| Formula | Space group | Case | Functional | Remark | Result | observed |
|---|---|---|---|---|---|---|
| CaTa₄O₁₁ | P6₃22 | at the r2SCAN geometry | PBE0 | - | calculated least direct gap 5.97 eV | band gap 4.5 eV (optical transmission) |
| B1 barium selenide | - | at the r2SCAN+D4 geometry | r2SCAN meta-GGA | - | electronic permittivity 4.77 | electronic permittivity 4.9 (rock-salt) |
| antifluorite beryllium carbide | - | - | DFT (PBEsol) | - | volume 6.7 Å³ per atom | volume 6.77 Å³/atom (diffraction) |
| GaF3 | R-3c | on the r2SCAN structure | AFQMC | - | cohesive energy 4.26 eV per atom | cohesive energy 4.35 eV per atom (heats of formation) |
| CuF | F-43m | - | revTPSS | - | volume 13.7 Å³ per atom | - |
| TbB₄ (terbium tetraboride) | P4/mbm | - | rev-vdW-DF2 | - | volume 10.1 Å³ per atom | volume 10.22 Å³/atom (diffraction) |
| CsGdHgSe₃ | Cmcm | - | HSE06 hybrid DFT | - | volume 32.8 Å³ per atom | volume 31.44 Å³/atom (153 K, diffraction) |
| Ca₄PrO(BO₃)₃ (praseodymium calcium oxyborate) | Cm | - | r²SCAN0 | - | volume 12.7 Å³ per atom | volume 13.05 Å³/atom (296 K, diffraction) |
| Ba3Zr2S7 | P42/mnm | - | SCAN | - | volume 26.9 Å³ per atom | volume 26.32 Å³/atom (153 K, diffraction) |
| Gd(NO₃)(OH)₂ | P2₁ | - | r²SCANh | - | lattice constant a 6.318 Å; lattice constant b 3.720 Å; lattice constant c 7.727 Å; cell angle β 96.55 degrees | - |
| IrAs3 | Im-3 | - | RPBE | - | elastic constant C33 240 GPa; elastic constant C44 78.0 GPa; elastic constant C66 78.0 GPa | - |
| zinc-blende gallium nitride | F4̄3m | - | revTPSS | - | energy of formation -0.47 eV per atom | GaN (P63mc): formation enthalpy -0.54 eV/atom |
| cadmium germanium phosphide chalcopyrite | - | - | revPBE+D3 | - | electronic permittivity 11.8 | electronic permittivity 9.85 (chalcopyrite) |
| Tl₂Cu₂SnS₄ | Ibam | - | revPBE+D3 | D3 may have made this false | volume 23.7 Å³ per atom | volume 22.58 Å³/atom (175 K, diffraction) |
| CuH (copper hydride) | P6₃mc | - | vdW-DF3-opt2 | - | energy of formation 0.12 eV per atom | formation enthalpy 5.1 kcal/mol (298 K) |
| FeB-type YPt | Pnma | - | r²SCAN0 | - | volume 21.9 Å³ per atom | - |
| tetragonal SrC2 | I4/mmm | - | revPBE | - | lattice constant a 4.178 Å; lattice constant c 6.851 Å | a = 4.11, c = 6.68 Å (tetragonal) |
| cubic elpasolite Cs₂KMnF₆ | - | - | PBE0 | - | calculated band gap 4.49 eV | - |
| ZrB₁₂ (zirconium dodecaboride) | Fm3̄m | - | rVV10 | - | bulk modulus 230 GPa | bulk modulus 234 GPa (from elastic constants measured at low temperature) |
| monoclinic copper germanium sulfide | - | - | r2SCAN meta-GGA | - | longitudinal speed of sound 5.41 km/s; transverse speed of sound 2.87 km/s; Debye temperature 359 K | longitudinal speed of sound 5.66 km/s (298 K, ultrasonic), Debye temperature 254 K (300 K) |
| wurtzite-stannite copper cadmium germanium sulfide | Pmn2₁ | at the r2SCAN geometry | HLE17 | - | calculated band gap 1.05 eV | band gap 2.05 eV (orthorhombic wurtzite-like, quoted from earlier experiment) |
| marcasite-type osmium diantimonide | - | - | LAK | - | lattice constant a 6.034 Å; lattice constant b 6.815 Å; lattice constant c 3.307 Å | a = 5.912, b = 6.653, c = 3.196 Å (diffraction, on the paper's own axes) |
| CoGa₃ | P4₂/mnm | - | PBE0 | - | lattice constant a 6.184 Å; lattice constant c 6.360 Å | a = 6.23, c = 6.431 Å (tetragonal) |
| orthorhombic GeS | Pnma | - | OFR2 | - | volume 20.6 Å³ per atom | volume 20.48 Å³/atom (diffraction) |